formula & symmetry & system & theory & remark & result & observed \\
\hline
alpha-quartz SiO2 & P3121 & -0.5% biaxial strain in the (0001) plane & r²SCAN+rVV10 & - & electron band mass 0.49 m_0 & SiO2 (amorphous): electron mass 0.5 m_e (film, tunnelling effective mass, thermally grown thin oxide, Fowler-Nordheim tunnelling) \\
VO2 & P21/c & - & PBEsol & - & net magnetic moment μ 0.3 Bohr magnetons per atom & - \\
CsKH$_{6}$PbO$_{6}$ & R3 & - & PBE & doubtful & orientationally averaged effective hole mass (harmonic average) 4.011 m_0 & - \\
rock-salt zirconium(III) nitride & Fm$\bar{3}$m & -1.5% biaxial strain parallel to (001) & PBE & without LO-TO splitting & highest optical phonon frequency at Γ 519 cm^-1 & - \\
hexagonal lanthanum tribromide & - & -1.2% biaxial strain parallel to (0001) & PBEsol & - & volume per atom 30 Å³/atom & unstrained LaBr3 (P63/m): volume 30.98 Å³/atom (diffraction) \\
Tl2ZnTiS4 & #12 & +4.5% shear strain between [100] and [010] & GLLB-SC & doubtful & electron band mass 0.71 m_0 & - \\
cadmium indium selenide (CdIn$_{2}$Se$_{4}$) & Ama2 & - & GLLB-SC & - & calculated energy gap 1.3 eV & CdIn2Se4 (phase not stated): band gap 1.55 eV (298 K) \\
cubic LaAlO3 & Pm-3m & - & PBE & - & lowest zone-center optical phonon frequency (negative if imaginary) 140.8 cm^-1 & - \\
gallium aluminum antimonide (GaAlSb$_{2}$) & P3m1 & - & PBE & - & mass density 4.687 g/cm^3; mean nearest-neighbour (NN) spacing 2.692 angstrom; lattice parameter along the a axis 4.390 angstrom; cell length c 7.224 angstrom; avg. NN distance at the Sb site (4 neighbors) 2.695 angstrom & - \\
C16 NiZr$_{2}$ & I4/mcm & - & PBE & - & DOS near E$_{F}$ (about ±0.2 eV) 1.083 states/eV per atom & - \\
stannic selenide (SnSe$_{2}$) & - & 2D sheet, -1.5% equibiaxial in-plane strain & PBEsol & - & E$_{strain}$ 5.328 meV/atom; mean normal membrane stress (tension positive) -1.315 N/m & - \\
LiRh2As & Fm-3m & - & PBEsol & - & lowest zone-center optical phonon frequency (negative if imaginary) 175.4 cm^-1 & - \\
orthorhombic MgSiN2 & Pna21 & -1.2% uniaxial strain along [010] & HSE03 & - & calculated smallest direct gap 5.727 eV & MgSiN2 (Pna21): smallest direct gap 6.35 eV (film, optical transmittance) \\
Hf$_{2}$ZrSiO$_{8}$ & Pm & - & r2SCAN & - & volume per atom 11 Å³/atom & - \\
rhombohedral MgSnBi2 & R3m, no. 160 & - & PBEsol & - & volume per atom 31 Å³/atom & - \\
La-Eu-Ru-Al compound LaEuRu$_{4}$Al$_{6}$ & P6/mmm & - & PBEsol & - & net magnetic moment μ 0.6 Bohr magnetons per atom & - \\
titanium niobium nitride (Ti$_{3}$NbN$_{4}$) & P4/mmm & uniaxial strain ε = +2.4% along [110] & PBE & - & lattice parameter along the a axis 3.072 angstrom; cell length c 8.556 angstrom; mass density 6.018 g/cm^3; mean nearest-neighbour (NN) spacing 2.108 angstrom; minimum distance from N to its nearest neighbors 2.095 angstrom; longest N bond length in the first coordination shell 2.202 angstrom & - \\
aluminum(III) oxide (Al$_{2}$O$_{3}$) & R$\bar{3}$ & +1.6% (0001) biaxial strain, out-of-plane dimension fixed & PBEsol & - & E$_{strain}$ 7.847 meV/atom; mean in-plane stress σ$_{∥}$ (positive = tensile) 8.728 GPa & - \\
Cr4GaTlC2 & P-6m2 & - & LDA & - & volume per atom 11 Å³/atom & - \\
W4S3Se5 & Cm & +1.5% biaxial strain in the (100) plane & LDA & - & orientationally averaged effective hole mass (harmonic average) 0.669 m_0 & - \\
yttrium gallium nitride (Y$_{3}$GaN$_{4}$) & P3m1 & under 16 GPa pressure & MS2 & - & volume per atom 14 Å³/atom & - \\
ZnSnO3 & C2/m & - & MACE-MPA-0 (machine-learned potential) & without LO-TO splitting & highest optical phonon frequency at Γ 668 cm^-1 & - \\
cadmium tetraphosphide (CdP$_{4}$) & P2$_{1}$/c & - & r2SCAN & - & Debye temperature from elastic constants 353.3 K & - \\
indium germanide (In$_{3}$Ge$_{2}$) & R$\bar{3}$m & - & LDA & - & DOS near E$_{F}$ (about ±0.2 eV) 0.449 states/eV per atom & - \\